Calculated properties

K3Sr2IrO6 [C2/m] by r2SCAN meta-GGA -> volume 16.1 Å³/atom
As3 K6 O1 Tc1 [P63mc] by r2SCAN meta-GGA -> volume 29.5 Å³/atom
Au1 Ir1 La2 [Pmc21] by r2SCAN meta-GGA -> volume 26.0 Å³/atom
MgSO3·5H2O [P1], no spin by r2SCAN+rVV10 -> volume 8.3 Å³/atom
potassium plumbate [Pnma] by r2SCAN meta-GGA -> volume 18.4 Å³/atom [expt.: K2PbO3 (P63/mcm): volume 15.87 Å³/atom (diffraction)]
Tl2ThCl6 [I4/mmm] by r2SCAN+rVV10 -> volume 34.0 Å³/atom
Be1 C1 Li2 [P4/nmm] by r2SCAN meta-GGA -> volume 7.4 Å³/atom
Ca1 O11 V5 [P-1] by r2SCAN meta-GGA -> volume 12.1 Å³/atom
Hf3Ni3GaSi2 [P-62m] by r2SCAN meta-GGA -> volume 14.7 Å³/atom
Cu2 Eu1 Li1 P2 [P-3m1] by r2SCAN meta-GGA -> volume 15.6 Å³/atom
YCmBr6 [Pn-3] by r2SCAN+rVV10 -> volume 36.3 Å³/atom
As3 Yb7 [P63mc] by r2SCAN meta-GGA -> volume 27.2 Å³/atom
zeta-diiron nitride by r2SCAN meta-GGA -> volume 10.1 Å³/atom [expt.: Fe2N (P-31m): volume 9.75 Å³/atom (diffraction)]
Mg4Ag7Ga5 [P-43m] by DFT (PBE) -> volume 17.9 Å³/atom
ruthenium ditelluride [P-3m1] by r2SCAN+rVV10 -> volume 23.9 Å³/atom [expt.: RuTe2 (Pnnm): volume 22.66 Å³/atom (diffraction)]
strontium carbonate [P212121] by r2SCAN meta-GGA -> volume 14.1 Å³/atom [expt.: SrCO3 (Pnma): volume 12.95 Å³/atom (diffraction)]
Nb1 Te3 [P21/m] by rev-vdW-DF2 -> volume 27.2 Å³/atom
CsMgF3 [P63/mmc] by r2SCAN meta-GGA -> volume 17.8 Å³/atom
Li2 Mn1 N1 [P6/mmm] by r2SCAN meta-GGA -> volume 11.2 Å³/atom
Al1 Ge2 Y2 [Immm] by DFT (PBE) -> volume 21.6 Å³/atom
B6 Ir8 Y3 [Fmmm] by r2SCAN meta-GGA -> volume 13.6 Å³/atom
CaAl2Si2 [P-3m1], no spin by r2SCAN meta-GGA -> volume 21.1 Å³/atom [expt.: CaAl2Si2 (P-3m1): volume 21.11 Å³/atom (diffraction)]
Ce2 Ge2 N1 Ti2 [I4/mmm] by DFT (PBE) -> volume 19.2 Å³/atom
Rb3LiBe2F8 [P-3m1] by r2SCAN meta-GGA -> volume 14.2 Å³/atom
H1 Lu2 Nb1 O6 [P1], no spin by r2SCAN meta-GGA -> volume 11.2 Å³/atom
B2 Co3 V1 [P6/mmm], no spin by r2SCAN meta-GGA -> volume 9.3 Å³/atom
FrTaCl6 [C2/c] by HSEsol -> volume 30.6 Å³/atom
H3 Mn1 Rb1 [P63/mmc] by r2SCAN+rVV10 -> volume 14.0 Å³/atom
Hf1 Mn3 Rh4 [Im-3m] by r2SCAN meta-GGA -> volume 14.8 Å³/atom
Cs3Ni2F7 [Cmmm] by r2SCAN+U -> volume 18.0 Å³/atom
F8 Li6 Mn3 O2 [P-4m2] by r2SCAN+U -> volume 10.0 Å³/atom
Cr1 Fe4 O8 Zn1 [I-4m2] by r2SCAN+U -> volume 10.8 Å³/atom